Calculated properties

| Formula | Space group | System | Method | Remark | Result | experimental value |
|---|---|---|---|---|---|---|
| HfZr3O8 | Amm2, #38 | -2% (001) biaxial strain | PBEsol | - | mean electron mass 0.84 m_e | - |
| MgZnSe2 | P3m1 | - | HSE06@PBE | - | calculated band gap 2.49 eV | - |
| Ba2AlTaO6 | P4/mmm | - | PET-OMat-S (machine-learned potential) | - | volume 13.2 Å³/atom | - |
| Mn3FeSi4 | R3 | - | r2SCAN | - | net moment 0.93 μB/atom | - |
| CdHg4S5 | I-4m2, #119 | - | PBE | - | bulk modulus 51 GPa | - |
| Pt2SSe3 | P2/m, #10 | ε = -4.5% along [010], all other strain components zero | PBE+D3(BJ) | - | mean distance to the nearest neighbour 2.441 Å; shortest distance from S to its first shell of neighbours 2.390 Å; longest distance from S to its first shell of neighbours 2.408 Å | - |
| ZrTaGe2 | R-3m, #166 | - | r2SCAN | - | density of states within about 0.2 eV of the Fermi level 0.513 states/eV per atom; mean Fermi velocity 4.674 10⁵ m/s | - |
| Ru2CoRh | Pmm2, #25 | - | PBEsol | not the ground state | volume 12.7 Å³/atom | - |
| Cd2Co3Ni3C2 | P-4m2, #115 | - | PET-OMat-S (machine-learned potential) | - | shear modulus (Hill average) 72.44 GPa; Young's modulus (Hill average) 193.0 GPa; elastic constant C11 317.1 GPa; elastic constant C12 130.3 GPa; elastic constant C13 128.5 GPa; elastic constant C33 315.2 GPa | - |
| Co3PdSi8 | C2/m | - | GFN1-xTB (tight binding) | - | volume 14.4 Å³/atom | - |
| AlBP2 | - | two-dimensional crystal | PBE | - | ionization energy 5.25 eV | - |
| YAu4Al8 | I4/mmm, #139 | lattice fixed to that of YCu4Al8 | PBE | - | mean distance to the nearest neighbour 2.604 Å; mean distance from the Au site to its 10 nearest neighbours 2.627 Å | - |
| GeCr2SiS6 | R3, #146 | - | rVV10 | not the ground state | calculated band gap 0.63 eV | - |
| ScInAl2Se6 | R3, #146 | - | MACE-MPA-0 (machine-learned potential) | - | volume 23.1 Å³/atom | - |
| HfZrN2 | P4/mmm, #123 | - | RPBE | - | density of states within about 0.2 eV of the Fermi level 0.327 states/eV per atom; mean Fermi velocity 9.624 10⁵ m/s | - |
| GaAlSb2 | Ima2 | - | optB88-vdW | - | calculated band gap 0.50 eV | - |
| In2SbF | P-6m2 | - | LDA | doubtful | density of states within about 0.2 eV of the Fermi level 0.430 states/eV per atom | - |
| kesterite-type CZTS | - | - | PBE | - | energy of formation -0.47 eV/atom | formation enthalpy = -467.6 kJ/mol, or -0.6058 eV/atom |
| GaAlBi2 | P-4m2 | on the lattice of GaAlSb2 | optB88-vdW | doubtful | shear modulus (Hill average) 17.46 GPa; Young's modulus (Hill average) 47.62 GPa; elastic constant C11 83.45 GPa; elastic constant C12 41.54 GPa; elastic constant C13 49.14 GPa; elastic constant C33 75.54 GPa | - |
| HfO2 (hafnium oxide) | Pca21, #29 | +1.5% biaxial strain in (001), no Poisson relaxation | LDA | - | calculated smallest direct gap 4.489 eV | unstrained HfO2 (phase not stated): smallest direct gap = 5.9 eV |
| Ni | Im-3m | - | PET-MAD-S 1.6 (machine-learned potential) | - | volume 10.4 Å³/atom | Ni (Fm-3m): volume = 10.94 Å³/atom (293 K, diffraction) |
| NaScSe2O6 | Pnma | +6.75% shear strain between [010] and [100] | HSE06 | - | calculated band gap 5.29 eV | unstrained NaScSe2O6 (Pnma): optical gap = 5.5 eV (298 K, UV-vis diffuse reflectance) |
| WMoCSi | P3m1, #156 | - | MACE-MPA-0 (machine-learned potential) | - | elastic constant C44 88.15 GPa; Poisson's ratio (Hill average) 0.335; longitudinal speed of sound in a polycrystal 5.707 km/s; transverse speed of sound in a polycrystal 2.841 km/s; elastic Debye temperature 409.3 K | - |
| 2H-SiC | P63mc | -2% uniaxial strain along [1-100] | MEAM (force field) | - | energy relative to the unstrained cell 4.782 meV/atom; uniaxial stress, positive in tension -7.347 GPa | - |
| V2HfMoSe8 | Cmmm | - | LDA | - | density of states within about 0.4 eV of the Fermi level 0.764 states/eV per atom; spin polarisation near the Fermi level 11.95 %; largest spin moment on one atom 0.721 μB | - |
| 1T-tin diselenide | P-3m1, #164 | -0.75% [0001] uniaxial strain | MACE-MPA-0+D3(BJ) (machine-learned potential) | - | energy relative to the unstrained cell 0.100 meV/atom; uniaxial stress, positive in tension -0.169 GPa | - |
| NiPdSi2 | P21 | at 4 GPa | PBEsol | - | volume 12.4 Å³/atom | - |
| K2SnBr6 (potassium hexabromostannate) | P21/c, #14 | - | PET-OMAD-S (machine-learned potential) | - | energy relative to the Fm-3m structure -14.37 meV/atom | - |
| CsLiTe2 | P63/mmc | at 1.5 GPa | SevenNet-0+D3(BJ) (machine-learned potential) | doubtful: it relaxed to a cell whose proportions differ from the given one's by over 8% | volume 33.9 Å³/atom | - |
| tetragonal PbTiO3 | P4mm | +1% biaxial strain in the (110) plane | PBEsol | doubtful | mean electron mass 0.85 m_e | - |
| TiVO4 | Cmmm | - | CHGNet 0.3.0 (machine-learned potential) | - | volume 10.5 Å³/atom | - |
| IrCu | Cmmm, #65 | - | PBEsol | - | density 16.07 g/cm³; mean distance to the nearest neighbour 2.564 Å; lattice constant a 2.666 Å; lattice constant b 4.528 Å; lattice constant c 4.381 Å; mean distance from the Ir site to its 14 nearest neighbours 2.764 Å | - |